Calculated properties

HSE06 predicts that orthorhombic Cd2OS [Pna21] has a theoretical electronic band gap of 1.63 eV.
HSE06 predicts that orthorhombic BaLu2O4 [Cmcm] has a theoretical electronic band gap of 4.38 eV.
r²SCAN+rVV10 predicts that příbramite (CuSbSe2) [Pnma] has a theoretical electronic band gap of 0.71 eV. In the lab, CuSbSe2 (Pnma) shows an optical gap of 1.04 eV (taken as an indirect gap, at an unstated temperature, by diffuse reflectance, on a powder).
r²SCAN gives Ba2CaCu2HgO6 [P4/mmm] a theoretical electronic band gap of 0.28 eV.